{"compound": "NiCu", "space_group": "#194", "system": "(10-10)-oriented surface, slab thickness = 8.6 Å", "method": "PET-OMat-S (machine-learned potential)", "γ_surf [J m⁻²]": 1.84}
{"compound": "NbFeIrNi", "space_group": "#47", "system": "platinum at the nickel position, substituted fraction x = 1/8", "method": "MACE-MPA-0 (machine-learned potential)", "energy of substitution [eV]": -0.34}
{"compound": "TaMoS2Se2", "space_group": "#26", "system": "isolated sheet, 1 monolayer", "method": "HSE06+D3(BJ)", "calculated band gap [eV]": 0.00}
{"compound": "CaZnGa3", "system": "(100) film, about 8 Å thick", "method": "PBEsol", "work function φ [eV]": 4.03}
{"compound": "strontium tetraborate (SrB4O7)", "space_group": "#31", "system": "nitrogen at the oxygen position (site 3 of 4), substituted fraction x = 1/28", "experimental value": "undoped SrB4O7 (orthorhombic Pmn21): optical gap = 10.33 eV (optical absorption edge)", "method": "DD-r2SCANH", "remark": "doubtful", "calculated largest energy gap near the Fermi level [eV]": 5.350}
{"compound": "Bi3InSe6", "space_group": "#36", "experimental value": "Bi1.5In0.5Se3 (alloy, R-3m): band gap = 0.6 eV (film, optical)", "method": "LDA", "calculated largest energy gap near the Fermi level [eV]": 0.712, "calculated HOMO-LUMO energy gap ΔEHL [eV]": 0.712}
{"compound": "LiIrBi2O6", "space_group": "#146", "system": "neutral oxygen self-interstitial, 30-atom supercell, elemental reference states", "method": "MACE-MPA-0 (machine-learned potential)", "energy of formation [eV]": 0.70}
{"compound": "Sr2Pd3CuZn4", "space_group": "#115", "method": "r2SCAN", "formation energy per atom [eV/atom]": -0.47}
{"compound": "InGa6As4Sb3", "space_group": "#1", "system": "neutral missing antimony atom (site 1 of 3), cell size N_atoms = 28", "method": "r2SCAN", "mean outward displacement of first-shell atoms from the defect site [angstrom]": -0.346, "maximum host-atom displacement [angstrom]": 0.918}
{"compound": "Pb6SSe2Te3", "space_group": "#1", "system": "bismuth at the tellurium position (site 2 of 3), substituted fraction x = 1/6", "method": "mBEEF", "remark": "doubtful: it includes the strain energy of another functional's geometry", "energy of substitution [eV]": 1.54}
{"compound": "CaNi2In2", "space_group": "#12", "method": "TM", "remark": "doubtful: it includes the strain energy of another functional's geometry", "formation energy per atom [eV/atom]": -0.22}
{"compound": "Pd7SnP2", "space_group": "#69", "system": "(1 1 0)-oriented surface, slab thickness = 5.9 Å", "method": "r2SCAN", "γ_surf [J m⁻²]": 1.19}
{"compound": "H2V2O5", "space_group": "#12", "system": "(1 0 0)-oriented surface, slab thickness = 6.0 Å", "method": "HSE06", "remark": "doubtful: it includes the strain energy of another functional's geometry", "γ_surf [J m⁻²]": 0.28}
{"compound": "Ga2Al3", "space_group": "#166", "method": "PBEsol", "density of states N(E) averaged over approximately EF ± 0.4 eV [states/eV per atom]": 0.377}
{"compound": "MnAlSi", "space_group": "#129", "method": "optPBE-vdW", "density of states N(E) averaged over approximately EF ± 0.4 eV [states/eV per atom]": 0.528, "DOS spin polarization near EF [%]": -43.41, "largest local magnetic moment (spin contribution) [μB]": 1.577}
{"compound": "Pt3Cu", "system": "(110) slab, around 10 Å thick, {100} surface in the parent cubic setting, substitutional Ni on the outermost Pt sites", "method": "HSE06", "net magnetic moment μ [Bohr magnetons per atom]": 0.42}
{"compound": "Mg3PtPd2Ga3", "space_group": "P-62m", "system": "(10-10) surface, 18.0 Å film", "method": "PBEsol", "work function φ [eV]": 4.08}
{"compound": "tavorite LiFeSO4F", "space_group": "P-1", "method": "r2SCAN", "largest local magnetic moment (spin contribution) [μB]": 3.541}
{"compound": "Zr3PtCu2Al3", "space_group": "#189", "system": "(10-10)-oriented surface, slab thickness = 5.7 Å", "method": "r2SCAN", "γ_surf [J m⁻²]": 2.26}
{"compound": "WCoNi2Si5", "space_group": "#156", "system": "(11-20)-oriented surface, slab thickness = 3.7 Å", "method": "r2SCAN", "density of states N(E) averaged over approximately EF ± 0.2 eV [states/eV per atom]": 0.592}
{"compound": "ZrGa2", "space_group": "#65", "method": "r2SCAN", "density of states N(E) averaged over approximately EF ± 0.2 eV [states/eV per atom]": 0.319}
{"compound": "Ti2Co3NiSiGe3", "space_group": "#1", "method": "r2SCAN", "density [g/cm³]": 7.136, "mean distance to the closest neighbouring atom [angstrom]": 2.341, "lattice parameter a [angstrom]": 5.179, "cell parameter along the b axis [angstrom]": 5.181, "cell length c [angstrom]": 5.635, "mean Si–neighbor distance (5 nearest neighbors) [angstrom]": 2.231}
{"compound": "Pt2Pd5Al", "space_group": "#55", "system": "neutral missing aluminum atom, cell size N_atoms = 32", "method": "r2SCAN", "density of states N(E) averaged over approximately EF ± 0.4 eV [states/eV per atom]": 1.070}
{"compound": "ScAu3", "space_group": "#59", "system": "(0 0 1)-oriented surface, slab thickness = 10.0 Å", "method": "TM", "work function φ [eV]": 4.44}